tetragonal tungsten oxide (WO3) (space group P4/nmm)
functional: r2SCAN meta-GGA
electronic permittivity by r2SCAN: 5.82
measured: WO3 (P21/c): electronic permittivity 5 (300 K)

monoclinic magnesium zinc tantalum oxide (MgZn7Ta8O28) (space group C2)
functional: r2SCANh
volume: 13 Å³ per atom

Sr3IrO6 (space group P21/c)
functional: HSE06 hybrid DFT
theoretical band gap: 1.9 eV

tetragonal Li-Ir-Al compound LiIr4Al3 (space group I4/mmm), (112)-oriented surface
functional: r2SCAN meta-GGA
work function: 4.3 eV

orthorhombic rhodium germanide (Rh5Ge3) (space group Pbam), (101)-oriented surface
functional: r2SCAN meta-GGA
work function: 4.5 eV

rhombohedral Ti2CN (space group R-3m), arsenic dissolved at low concentration
functional: r2SCAN meta-GGA
heat of solution of As: 2.52 eV
heat of solution of As at saturation: 3.57 eV
change of volume by one atom of As: 14.4 Å³

tetragonal ordered BeTe0.5Se0.5 (space group I-42d)
functional: HSE06+D3
theoretical band gap: 2.8 eV

tetragonal niobium gallium silicide (Nb5GaSi2) (space group I4/mcm)
functional: r2SCAN meta-GGA
density: 7.47 g/cm³
energy above competing phases: -26 meV/atom
cohesive energy: 6.20 eV/atom
states at Fermi level: 0.28 per eV per atom

Cr (space group Pm-3n)
functional: r2SCAN meta-GGA
net magnetic moment: 0.0 μB per atom

orthorhombic potassium gallium antimonide (KGaSb4) (space group Pnma)
functional: HSE06 hybrid DFT
theoretical band gap: 0.8 eV

orthorhombic iron aluminum silicide (FeAlSi2) (space group Cmcm)
functional: r2SCAN meta-GGA
net magnetic moment: 0.0 μB per atom

Al7Ru8IrO32 (space group P-1)
functional: r2SCAN meta-GGA
volume: 10 Å³ per atom

orthorhombic SrTlAsO4 (space group P2_12_12_1)
functional: an estimate of Ce³⁺'s light (PBEsol ΔSCF and a learned potential's force constants)
estimated Stokes shift of Ce³⁺: 0.33 eV
estimated width of each of Ce³⁺'s two emission bands at 300 K: 235 meV

Ag2Al13 (space group P-3m1), (01-15) surface
functional: r2SCAN meta-GGA
remark: on (01−15), next to Al
barrier to splitting gaseous H2 in r2SCAN: 0.972 eV
transition-state energy for splitting H2 in r2SCAN: 0.97 eV
energy of H2's fragments side by side in r2SCAN: 0.39 eV

Hg2ZnSe3 (space group Cc)
functional: the study of doping limits (r2SCAN+rVV10, against HSE06's band edges)
n-type doping limit below the conduction-band bottom: -0.61 eV
p-type doping limit above the valence-band top: -0.14 eV
lower doping limit: -0.61 eV

monoclinic Dy4Te3S4 (space group C2/m)
functional: r2SCAN meta-GGA
remark: 4f levels left out
theoretical band gap: 1.7 eV

monoclinic cesium strontium tantalum iodide (Cs15SrTa8I48) (space group C2)
functional: r2SCAN+rVV10
formation energy: -1.1 eV per atom

MAX-phase GaNb2C
functional: r2SCAN meta-GGA
bulk modulus: 188 GPa

4H-ZnS (space group P6_3mc)
functional: r2SCAN meta-GGA
density: 4.13 g/cm³
energy above competing phases: -599 meV/atom
cohesive energy: 3.18 eV/atom
measured: ZnS (phase not stated): cohesive energy 3.18 eV per atom (heats of formation); ZnS (wurtzite, P63mc): density 4088 kg/m³ (298 K)

tetragonal niobium selenide (Nb2Se) (space group P4/nmm), (001)-oriented surface
functional: r2SCAN+rVV10
work function: 4.1 eV

fcc Ag, (001)-oriented surface
functional: r2SCAN meta-GGA
work function: 4.2 eV
measured: work function 4.64 eV (fcc, single crystal, (001) face)

AgBiO2 (space group P21/m)
functional: optB86b-vdW
volume: 18 Å³ per atom

trigonal SrAs2O6 (space group P-31m)
functional: HSE06 hybrid DFT
theoretical least direct gap: 5.87 eV

Er4OsBr4 (space group C2/c)
functional: r2SCAN meta-GGA
electronic permittivity by r2SCAN: 7.26